Task: estimate the PBEsol result for ZrTa3Fe7Co (P3m1).
Answer: average volume per atom 12.7 Å³/atom

Task: estimate the r²SCAN+U result for CoWO6B (P-1).
Answer: average volume per atom 10.2 Å³/atom

Task: estimate the r²SCAN+rVV10 result for GaCoYTe5 (P-1).
Answer: average volume per atom 29.7 Å³/atom

Task: estimate the r2SCAN result for Pt4AsS3 (P-42m).
Answer: average volume per atom 19.3 Å³/atom

Task: estimate the r2SCAN result for AuScSi (P6_3/mmc).
Answer: average volume per atom 18.3 Å³/atom
Experiment gives AuScSi (P-6m2) a volume of 17.42 Å³/atom (diffraction).

Q: What does r2SCAN give for Co6RhPd (Fm-3m)?
A: The average volume per atom is 12.0 Å³/atom.

Task: estimate the r²SCAN+rVV10 result for AuSnO4B (P-1).
Answer: average volume per atom 12.6 Å³/atom

Q: What does r2SCAN give for BaNb2Co2As4 (P-6m2)?
A: The average volume per atom is 21.0 Å³/atom.

Q: What does r2SCAN give for MoN (molybdenum mononitride) (P3m1)?
A: The average volume per atom is 10.0 Å³/atom.
When MoN (P63mc) is measured, the volume is 10.01 Å³/atom (diffraction).

Task: estimate the r2SCAN result for MoLaSr (I4/mmm).
Answer: average volume per atom 36.5 Å³/atom

Q: What does r2SCAN give for Nb3NiS6 (P6_322)?
A: The average volume per atom is 17.4 Å³/atom.
When it is measured, the volume is 17.12 Å³/atom (diffraction).

Q: What does r²SCAN+rVV10 give for RuTiS3 (C2/m)?
A: The average volume per atom is 17.1 Å³/atom.

Q: What does HSEsol give for MgSiSb2 (I-42d)?
A: The average volume per atom is 29.4 Å³/atom.

Q: What does r2SCAN give for MgSc3Si (Cmcm)?
A: The average volume per atom is 22.0 Å³/atom.

Task: estimate the r2SCAN result for Ta5CrN3 (Cm).
Answer: average volume per atom 12.9 Å³/atom

Q: What does r2SCAN give for Rh3FeO6 (R3)?
A: The average volume per atom is 10.5 Å³/atom.

Q: What does r2SCAN give for IrCo6 (C2/c)?
A: The average volume per atom is 11.3 Å³/atom.

Q: What does r²SCAN+rVV10 give for SnNiSb2S6 (P2_1)?
A: The average volume per atom is 21.5 Å³/atom.

Q: What does r²SCAN+rVV10 give for NiAuO5N (P6_3/m)?
A: The average volume per atom is 12.8 Å³/atom.

Q: What does r2SCAN give for MoNbO2 (Pm)?
A: The average volume per atom is 12.7 Å³/atom.

Q: What does r2SCAN give for Al2Sr2O5 (C2/c)?
A: The average volume per atom is 13.6 Å³/atom.

Q: What does r2SCAN give for B4C (boron carbide) (Cm)?
A: The average volume per atom is 7.2 Å³/atom.

Task: estimate the r2SCAN result for ThC (thorium monocarbide) (P6_3/mmc).
Answer: average volume per atom 19.1 Å³/atom
Experiment gives ThC (Fm-3m) a volume of 24.46 Å³/atom (diffraction).

Task: estimate the r²SCAN+rVV10 result for ordered Mg0.5Hg0.5Se0.5S0.5 (R3m).
Answer: average volume per atom 25.7 Å³/atom

Q: What does r²SCAN+rVV10 give for B2O2S (P1)?
A: The average volume per atom is 13.9 Å³/atom.

Q: What does r2SCAN give for Mn3CaGe (I4/mmm)?
A: The average volume per atom is 18.9 Å³/atom.

Task: estimate the r2SCAN result for MoScO2 (P-1) (without spin polarization).
Answer: average volume per atom 12.6 Å³/atom

Q: What does r2SCAN give for Zn2Gd2O5 (Pbcn)?
A: The average volume per atom is 13.3 Å³/atom.

Q: What does r2SCAN give for In6B (Cm)?
A: The average volume per atom is 26.0 Å³/atom.

Q: What does r2SCAN give for WAlLa2N5 (P2_12_12_1)?
A: The average volume per atom is 15.3 Å³/atom.

Q: What does r2SCAN give for FeTiAs (Pnma)?
A: The average volume per atom is 14.1 Å³/atom.

Task: estimate the r²SCAN+rVV10 result for Pd3NdH4 (Fm-3m).
Answer: average volume per atom 11.2 Å³/atom